With DFT (r2SCAN), we obtain for CoAlSi (Cmce) a magnetic moment per atom of 0.0 μB per atom.

With DFT (PBE), we obtain for NiCr2S4 (C2/m, monoclinic) an average volume per atom of 15 Å³ per atom.

Calculations on RbBiO3 (P3, trigonal) (compare: structure) with PBE against the same structure yield a PBE energy relative to the lower-energy structure reported in the trial of 26 meV per atom.

With HSE06+D3, we obtain for Ca2CuO3 (dicalcium cuprate) (Immm, orthorhombic) a theoretical direct band gap of 3.72 eV and a crystallographic density Dx of 4.42 g/cm³. In experiments on Ca2CuO3 (Immm), the density is 4.21 g/cm³ (single crystal, X-ray density).

Calculations on Cs2MnBr4 (cesium tetrabromomanganate) (Cmc21, orthorhombic) with r²SCAN+U+rVV10 yield an average volume per atom of 42 Å³ per atom. Experimentally, Cs2MnBr4 (Pnma) has a volume of 38.27 Å³/atom (diffraction).

Calculations on AgCa2YSe4 (P4/mmm, tetragonal) with DFT (PBEsol) yield a formation energy per atom of -1.6 eV atom⁻¹.

Calculations on MnBr2 (P-3m1) with r²SCAN+U+rVV10 yield a maximum local magnetic moment of 4.57 μB, a saturation magnetization of 0.00 T and an energy of the lowest non-ferromagnetic order relative to the ferromagnetic state of -1 meV per magnetic atom. In experiments on MnBr2 (P-3m1), the ordered moment is 5 μB (trigonal, for Mn, 1.35 K).

Calculations on MgSn2F6 (P-1, triclinic) with DFT (r2SCAN) yield a magnetic moment per atom of 0.0 μB per atom.

Calculations on BiMg2GaS5 (P3m1) (gap: HSE06, wavelength: 500, thickness: 500) with DFT (r2SCAN) yield a theoretical Kane energy at the minimum direct band gap of 0.62 eV.

With DFT (r2SCAN), we obtain for Sc3Sn (Pm-3m, cubic) a theoretical energy gap of 0.0 eV.

With DFT (r2SCAN), we obtain for CsCoFeO4 (I-4, tetragonal) an average volume per atom of 20 Å³ per atom.

With r²SCAN+rVV10, we obtain for MgHg3Se4 (P-43m) a formation energy per atom of -0.5 eV atom⁻¹.